DFT results

With optB88-vdW, we obtain for the (100) face of CaScTaIr2 intermetallic (space group I-4m2) (4.3 Å thick) (remark: doubtful: it includes the strain energy of another functional's geometry) a γ_surf of 1.61 J/m2.

Calculations on Hf2TaSn2Se10 (hafnium tantalum tin selenide) (space group C2/m) with r2SCAN+D3(BJ) yield a mean interlayer distance of 6.179 angstrom.

Calculations on the (100) face of PtGaSi (platinum gallium silicide) (space group P4/nmm) (10.2 Å thick) with GGA-PBEsol (remark: doubtful) yield a N(E) within ~0.2 eV of EF of 0.381 states/eV per atom.

Calculations on the (001) face of NbSi (niobium silicide) (space group P213) (5.0 Å thick) with GGA-PBEsol yield a calculated bandgap energy of 0.00 eV.

With GGA-PBEsol, we obtain for MoAs2 (molybdenum arsenide) (space group P21) a N(E) within ~0.4 eV of EF of 0.261 states/eV per atom.

With r2SCAN+SOC, we obtain for the (110) face of Ti2WAl intermetallic (space group Fm-3m) (11.1 Å thick) a N(E) within ~0.2 eV of EF of 0.888 states/eV per atom.

With SevenNet-0 (machine-learned potential), we obtain for Hf substituting for Y in Mg5La2Y (space group C2/m) (1 in 4) a ΔE_sub of 1.15 eV.

Calculations on a neutral missing Se atom in Cr2S3Se (space group P3m1) (24-atom simulation cell, with respect to the elemental phases) with SCAN+rVV10 (remark: doubtful: it includes the strain energy of another functional's geometry) yield a formation enthalpy of 1.07 eV.

With vdW-DF2, we obtain for a slab cut parallel to the (110) plane of Cd2ZnSe3 (cadmium zinc selenide) (approximately 8 Å in thickness, {21-30}-oriented in the parent hexagonal frame, tellurium in place of the outermost selenium) a VBM depth below vacuum of 5.92 eV.

With HSE06 hybrid DFT, we obtain for TiPdSi (titanium palladium silicide) (space group P-62m) (remark: doubtful: it includes the strain energy of another functional's geometry) a ΔHf of -0.92 eV atom⁻¹.

With SCAN+rVV10, we obtain for a neutral As vacancy (site 2 of 5) in Ga6Al2P3As5 (space group Pm) (32-atom cell, from the pure elements) (remark: doubtful: it includes the strain energy of another functional's geometry) a formation enthalpy of 3.90 eV.

Calculations on the (001) face of CoVO4 (cobalt vanadium oxide) (space group C2/m) (17.8 Å thick) with HSE06 hybrid DFT yield a VBM depth below vacuum of 7.54 eV.

Calculations on CdZn4S4Se (space group I-4m2) with r2SCAN meta-GGA yield a ΔHf of -0.92 eV atom⁻¹.

With r2SCAN+D3(BJ), we obtain for a neutral missing Se atom (3-fold site) in Sn2Se3 (tin selenide) (space group R-3m) (35-atom supercell, Sn-rich conditions) a formation enthalpy of 0.48 eV.

With DFT-LDA, we obtain for ZrAu intermetallic (space group P4/nmm) a N(E) within ~0.2 eV of EF of 0.554 states/eV per atom and a Fermi velocity averaged over the Fermi surface of 4.911 10⁵ m/s.

With r2SCAN meta-GGA, we obtain for a neutral In vacancy in In2Au4SbBi (space group I4/mmm) (32-atom cell) a N(E) within ~0.4 eV of EF of 0.406 states/eV per atom.

Calculations on a Fe-on-Ga substitution (site 7 of 7) in Ga7P3As3Sb (space group Imm2) (1 out of 14) with HISS yield a calculated occupied-unoccupied gap of 0.646 eV, a M_tot per cell of 5 μB and a largest local spin magnetic moment μ_spin of 3.879 μB.

With BEEF-vdW, we obtain for Ta substituting for Ti in Ti3Pd (space group Pm-3n) (1 in 24) a N(E) within ~0.4 eV of EF of 1.322 states/eV per atom.

Calculations on a neutral B interstitial in WB2 (space group R-3m) (36-atom cell) with HSE06 hybrid DFT yield a N(E) within ~0.4 eV of EF of 0.218 states/eV per atom.

Calculations on the (11-20) face of Ba2CdZnO2S2 (space group P3m1) (6.1 Å thick) with HISS yield a VBM depth below vacuum of 5.60 eV.

With GGA-PBEsol, we obtain for GeScGaTe4 (space group I-4) an elastic stiffness constant C11 of 33.79 GPa, an elastic stiffness constant C12 of 19.73 GPa, an elastic stiffness constant C13 of 19.90 GPa, an elastic stiffness constant C33 of 24.69 GPa, an elastic stiffness constant C44 of 6.16 GPa and a Γ-point frequency of the computational cell's topmost phonon branch of 239.0 cm⁻¹.

Calculations on a neutral missing Al atom in SrAl2Te4 (strontium aluminum telluride) (space group Cccm) (28-atom simulation cell) with GGA-PBEsol (remark: doubtful) yield a M_tot per cell of 0.331 μB and a largest local spin magnetic moment μ_spin of 0.079 μB.

With GGA-PBEsol, we obtain for an Au-on-Y substitution (site 4 of 4) in Ba3Y4O9 (barium yttrium oxide) (space group R3) (with 6.25% gold) a M_tot per cell of 2 μB and a largest local spin magnetic moment μ_spin of 0.822 μB.

With r2SCAN meta-GGA, we obtain for the (101) face of MgLa2Co2 intermetallic (space group P4/mbm) (8.7 Å thick) an average nearest-neighbor distance ⟨dNN⟩ of 2.372 angstrom, a film thickness measured between the outermost atomic centers of 8.797 angstrom and a min. internuclear distance of 2.162 angstrom.

Calculations on S substituting for I in a sheet of CaTlTeI (1 in 9) with HISS yield a calculated largest Eg near the Fermi energy of 2.304 eV, a calculated occupied-unoccupied gap of 0.822 eV, a M_tot per cell of 1 μB and a largest local spin magnetic moment μ_spin of 0.632 μB.

As measured, TaCo3 (Pm-3m) has a volume of 12.36 Å³/atom (diffraction). With GGA-PBEsol, we obtain for L12 TaCo3 (space group Pm-3m) a volume of 11.6 Å³ per atom.

With GGA-PBEsol, we obtain for a neutral Sb-on-Te antisite (site 2 of 3) in Sc5SbTe5 (space group P-1) (33-atom cell, from the pure elements) a formation enthalpy of 0.70 eV.

With HSE06 hybrid DFT, we obtain for SnGe3O6 (space group R3) a calculated bandgap energy of 3.89 eV.

With HSE06 hybrid DFT, we obtain for a (100) film of MnCo4Ni4 (about 11 Å thick (on the ordered crystal's own axes), with Pt for the outermost Ni) a work function φ of 4.52 eV.

With r2SCAN meta-GGA, we obtain for the (001) face of Fe6Pt5Ni intermetallic (space group Immm) (16.9 Å thick) a N(E) within ~0.2 eV of EF of 0.692 states/eV per atom, an electron spin polarization in an energy window around EF of -59.14 % and a largest local spin magnetic moment μ_spin of 3.396 μB.

Calculations on neutral Hf on the In site in Sc2HfInC (scandium hafnium indium carbide) (space group P4/mmm) (30-atom simulation cell, with respect to the elemental phases) with GGA-PBEsol yield a formation enthalpy of 3.28 eV.

Calculations on the (110) face of Fr2NbBr6 (francium niobium bromide) (space group Fm-3m) (11.4 Å thick) with HISS yield a work function φ of 4.70 eV.